{"formula": "Na6ZnSb2", "sg": "No. 12", "xc": "r²SCAN+rVV10", "density of states within about 0.2 eV of the Fermi energy [states/eV per atom]": 0.255}
{"formula": "ScInAl2As4", "sg": "No. 156", "case": "biaxially strained by -1.5% in the (0001) plane", "xc": "DFT (LDA)", "calculated band gap [eV]": 0.3}
{"formula": "MgSnN2", "sg": "No. 156", "case": "biaxially strained by +0.8% in the (11-20) plane", "xc": "DFT-PBE", "lattice strain perpendicular to the (11-20) planes [%]": -0.547}
{"formula": "Zn2Ga3AlO8", "sg": "No. 166", "case": "+1.5% (0001) biaxial strain, out-of-plane dimension fixed", "xc": "DFT-PBEsol", "calculated band gap [eV]": 2.6}
{"formula": "Ga3AlPAs3", "sg": "No. 8", "xc": "DFT-PBE", "calculated band gap [eV]": 0.7}
{"formula": "TaTiSi2", "sg": "No. 166", "case": "biaxially strained by -2% in the (0001) plane", "xc": "PET-OMat-S (machine-learned potential)", "average volume per atom [Å^3/atom]": 17}
{"formula": "NiSi2", "sg": "I4/mcm", "case": "+2.4% biaxial strain in the (001) plane", "experimental value": "unstrained NiSi2 (Fm-3m): volume 13.17 Å³/atom (diffraction)", "xc": "DFT (LDA)", "average volume per atom [Å^3/atom]": 12}
{"formula": "Li2TaNbO6", "sg": "No. 148", "case": "uniaxial strain ε = -0.75% along [0001]", "xc": "DFT-PBEsol", "calculated band gap [eV]": 2.8}
{"formula": "NaLiNb2O6", "sg": "No. 146", "case": "uniaxial strain ε = +3% along [0001]", "xc": "SevenNet-0 (machine-learned potential)", "average volume per atom [Å^3/atom]": 12}
{"formula": "ordered MoS0.5Se1.5", "sg": "No. 187", "xc": "GFN1-xTB (tight binding)", "remark": "doubtful: it relaxed to a cell whose proportions differ from the given one's by over 8%", "conduction-band effective mass [m0]": 1.36}
{"formula": "MnFeAl2", "sg": "No. 123", "case": "uniaxial strain ε = -0.5% along [100]", "xc": "DFT-PBEsol", "c lattice constant [Å]": 5.946, "ρ [g/cc]": 5.650, "average nearest-neighbour interatomic distance [Å]": 2.476, "min. Mn–1NN distance [Å]": 2.570, "longest center-to-vertex distance in the Mn coordination polyhedron [Å]": 2.973, "average strain perpendicular to the loading direction [%]": 0.159}
{"formula": "Ga2Al3P3As2", "sg": "No. 8", "xc": "DFT-PBE", "remark": "doubtful", "conduction-band effective mass [m0]": 0.36}